Computed values

[DFT (r2SCAN)] orthorhombic GdScO3 [Imma] (remark: has imaginary modes; without LO-TO splitting): highest zone-center phonon = 701 cm⁻¹; vs observed: GdScO3 (Pnma): highest zone-centre phonon 669 cm⁻¹ (single crystal, polarized Raman scattering at room temperature)